{"formula": "calcium metagermanate", "sg": "No. 15", "xc": "HSE06", "average volume per atom [Å³ per atom]": 13.5, "expt.": "CaGeO3 (Pnma): volume 10.32 Å³/atom (diffraction)"}
{"formula": "Sr2Ca2SiGe3N4", "sg": "Pm", "xc": "PBEsol", "average nearest-neighbor distance for germanium atoms [Å]": 1.843, "average nearest-neighbor distance for silicon atoms [Å]": 1.701}
{"formula": "CuRuSc4", "sg": "No. 123", "xc": "SevenNet-0 (machine-learned potential)", "average volume per atom [Å³ per atom]": 19.9}
{"formula": "Mg5CaAs4", "sg": "No. 164", "case": "In_Mg defect (site 1 of 3), site fraction 1/35", "xc": "PBEsol", "remark": "doubtful: the k-mesh, or the interpolation on it, may be too coarse", "cell spin magnetic moment [Bohr magnetons]": 0.500, "maximum local spin moment [Bohr magnetons]": 0.109}
{"formula": "Al2Pu", "sg": "No. 227", "case": "neutral Al_Pu defect, simulation box of 24 atoms", "xc": "PBEsol", "remark": "doubtful: the moment doesn't fit the electron count, so bands are partly filled on this k-mesh", "calculated HOMO-LUMO gap [eV]": 0.000}
{"formula": "GaRhMg4", "sg": "No. 140", "case": "neutral V_Ga defect, 24-atom supercell, referenced to the pure elements", "xc": "r2SCAN", "formation energy [eV]": 1.69}
{"formula": "ordered MgSe0.5Te0.5", "sg": "No. 123", "xc": "LDA", "remark": "doubtful", "directionally averaged hole effective mass (harmonic mean) [mₑ]": 0.314}
{"formula": "Ag2MgCa3", "sg": "No. 123", "xc": "r²SCAN+SOC", "density of states N(E) averaged over approximately E_F ± 0.4 eV [states/eV per atom]": 0.694}